DFT results

crystal & symmetry & system & method & remark & result & measured \\
\hline
C4 Cr1 Ti2 W1 & R3̄m, rhombohedral & - & LDA (VWN) & doubtful: it includes the strain energy of another functional's geometry & energy of mixing from TiCrC2 and TiWC2 in the R-3m structure 10.48 meV/atom & - \\
Mo1 N2 W1 & P3m1, trigonal & neutral vacancy on the nitrogen sublattice (site 3 of 4), 32-atom supercell, elemental reference states & r²SCAN & doubtful: it includes the strain energy of another functional's geometry & formation energy 1.5 eV & - \\
Nb1 O4 Ti1 & Pnc2, orthorhombic & (010) surface plane, 9.3-Å-thick slab & PBEsol & - & magnetic moment 0.0 μB/atom & - \\
Ge3Si & P63mc & (10-10) surface, 13.9 Å film, hydrogen-capped & r²SCAN & - & ionization potential 4.5 eV & - \\
HfZrO4 & P21/m & (010) surface, 3.6 Å film & PBEsol & - & mean distance to the nearest neighbour 1.981 Å; distance between the film's outermost nuclei 1.921 Å; shortest distance between two atoms 1.973 Å & - \\
Al1 O6 Pb2 Ta1 & Fm3̄m, cubic & - & r²SCAN & - & hole mass (harmonic mean over directions) 0.465 m_e; shear modulus (Hill average) 100.6 GPa; Young's modulus (Hill average) 256.9 GPa; elastic constant C11 296.5 GPa; elastic constant C12 139.4 GPa; elastic constant C44 118.7 GPa & - \\
ZnTa2O6 & C2 & (001) surface, 11.7 Å film & PBE & - & ionization potential 6.0 eV & - \\
Cd2 Mg3 O5 & Immm, orthorhombic & (010) surface plane, 8.9-Å-thick slab & PBE & doubtful: it includes the strain energy of another functional's geometry & surface energy 0.5 J/m2 & - \\
Ni1 W1 & P4/mmm, tetragonal & (110) surface plane, 11.2-Å-thick slab & r²SCAN & - & work function 4.4 eV & - \\
rhodium monosilicide & P2₁/c, monoclinic & - & PBEsol & - & volume 13 Å³/atom & volume = 13.04 Å³/atom (diffraction) \\
SnBiSbS4 & - & neutral Bi-on-Sb antisite in a sheet, 28-atom cell, from the pure elements & LDA & - & formation energy -0.3 eV & - \\
Ag2MgZn3 & Cmcm & - & r²SCAN & - & volume 16 Å³/atom & - \\
aluminium oxide & R3̄, rhombohedral & nitrogen at the oxygen position, 1 out of 24 & PBE & - & net spin moment of the cell 0.999 μB; largest spin moment on one atom 0.498 μB & - \\
PtCoO₂ delafossite & - & (112̄0) surface plane, 8.4-Å-thick slab & PW91 & - & work function 4.5 eV & - \\
Hf3 Ni1 Si4 & Pm, monoclinic & - & PET-OMat-S (machine-learned potential) & - & formation energy -0.6 eV/atom & - \\
Ni1 Pt1 Te2 & P3̄m1, trigonal & (101̄0) surface plane, 3.6-Å-thick slab & PBE & doubtful & work function 4.4 eV & - \\